Simulation summary

Calculations on NaY3Sc4Si3Te (P4/nmm, No. 129) with DFT (r2SCAN) yield a formation energy of -0.72 eV/atom. Calculations on TiP-type zirconium monoarsenide (P63/mmc, No. 194) with DFT (r2SCAN) yield a formation energy of -1.33 eV/atom. With DFT (r2SCAN), we obtain for Zr3Ge (P42/n, No. 86) a formation energy of -0.60 eV/atom. With DFT (r2SCAN), we obtain for Ta48Ge15Sb (P1, No. 1) a formation energy of -0.26 eV/atom. With DFT (r2SCAN), we obtain for NaZr2TaC2O2 (R-3m) a formation energy of -1.89 eV/atom. Calculations on Zn2In2Al3SbN8 (P1, No. 1) with r2SCAN+rVV10 yield a formation energy of -0.65 eV/atom. Calculations on Ni4CuZnSi7 (Imma, No. 74) with DFT (r2SCAN) yield a formation energy of -0.21 eV/atom. Calculations on Ti13Nb3As12 (R3, No. 146) with DFT (r2SCAN) yield a formation energy of -0.92 eV/atom. Calculations on Ir6CdSn2B3 (P-62m, No. 189) with DFT (r2SCAN) yield a formation energy of -0.26 eV/atom. Calculations on Au2SnWO6 (C2, No. 5) with DFT (r2SCAN) yield a formation energy of -1.33 eV/atom. With DFT (r2SCAN), we obtain for Y2Pd6B (Fm-3m, No. 225) a formation energy of -0.84 eV/atom. Calculations on LiCa3AlAs2S2 (P21/c) with r2SCAN+rVV10 yield a formation energy of -1.69 eV/atom. With DFT (r2SCAN), we obtain for NiCu2Sn3 (P63/mmc, No. 194) a formation energy of -0.07 eV/atom. With r2SCAN+rVV10, we obtain for Mg29Ga2Te32 (P-42m, No. 111) a formation energy of -0.95 eV/atom. Calculations on MoRe2B (Cmcm) with DFT (r2SCAN) yield a formation energy of -0.28 eV/atom. With r2SCAN+rVV10, we obtain for CsHgCl3 (P32) a formation energy of -1.50 eV/atom. Calculations on SrTa2N4 (Pnma, No. 62) with r2SCAN+rVV10 yield a formation energy of -1.40 eV/atom. Calculations on La17GdCu6O36 (Cm, No. 8) with r2SCAN+U yield a formation energy of -3.02 eV/atom. With DFT (r2SCAN), we obtain for CoRhGa2 (Fm-3m, No. 225) (spin-paired calculation) a formation energy of -0.40 eV/atom. Calculations on Na2LaNdTe4 (Cm, No. 8) with DFT (r2SCAN) yield a formation energy of -1.60 eV/atom. With r2SCAN+rVV10, we obtain for β-Ag2Te (P21/c) a formation energy of -0.08 eV/atom. In experiments on it, the formation enthalpy is -36 kJ/mol (298.15 K). With DFT (r2SCAN), we obtain for Hf4C2S3 (R3m, No. 160) a formation energy of -1.43 eV/atom. Calculations on LaAg2AlTe4 (I-42m, No. 121) with DFT (r2SCAN) yield a formation energy of -0.74 eV/atom. Calculations on zvyagintsevite (Pd3Pb) with DFT (PBEsol) yield a formation energy of -0.30 eV/atom. Measurements on Pd3Pb (Pm-3m) find a formation enthalpy of -118 kJ/mol (give or take 0.032, by direct synthesis calorimetry).